Calculated properties

formula; space group; case; functional; remark; result; lab value
rhombohedral Cr2Se3; R-3; -; HSE06; -; largest local spin magnetic moment μ_spin 2.995 Bohr magnetons; ordered moment 2.6 μB (for Cr, 6.5 K, quoted from the magnetic structure study of Adachi et al.)
tetragonal KMnSb; P4/nmm; -; PBE; -; largest local spin magnetic moment μ_spin 4.041 Bohr magnetons; ordered moment 4.1 μB (powder, for Mn, 11 K, neutron diffraction)
cubic VS2; Pa-3; biaxially strained by +1% in the (001) plane; PBEsol; -; "largest local spin magnetic moment μ_spin 1.425 Bohr magnetons; strain energy per atom 2.201 meV per atom; average in-plane stress (tensile positive) 2.359 GPa"; -
monoclinic Ca3MnO4; C2/m; biaxially strained by +0.5% in the (010) plane; LDA+U; -; "largest local spin magnetic moment μ_spin 4.578 Bohr magnetons; strain energy per atom 0.544 meV per atom; average in-plane stress (tensile positive) 1.374 GPa"; -
tetragonal MnCoAs; P4/nmm; -; AM05; -; largest local spin magnetic moment μ_spin 2.973 Bohr magnetons; -
tetragonal NaScMn2O6; I-42m; -; PBEsol; not the ground state; largest local spin magnetic moment μ_spin 2.603 Bohr magnetons; -
trigonal CoZnOS; P3m1; -; LDA+U; -; largest local spin magnetic moment μ_spin 2.551 Bohr magnetons; -
trigonal Sr3MnSi5O14; P321; -; PBE+U; -; largest local spin magnetic moment μ_spin 4.630 Bohr magnetons; -
orthorhombic La6Fe6As12P5; Fmm2; -; PBE; -; largest local spin magnetic moment μ_spin 1.560 Bohr magnetons; -
hexagonal MnTe; P63/mmc; biaxially strained by +3.6% in the (0001) plane; PBEsol; -; "largest local spin magnetic moment μ_spin 3.965 Bohr magnetons; average in-plane stress (tensile positive) 2.679 GPa"; unstrained MnTe (hexagonal NiAs type, P63/mmc): ordered moment 4.8 μB (for Mn, neutron diffraction)
TiBiAl2O6; R3; -; RPBE; -; largest local spin magnetic moment μ_spin 0.748 Bohr magnetons; -
monoclinic FeTaO4; P21/c; -; AM05; -; largest local spin magnetic moment μ_spin 3.840 Bohr magnetons; FeTaO4 (P42/mnm): ordered moment 2.96 μB (for Fe, 77 K)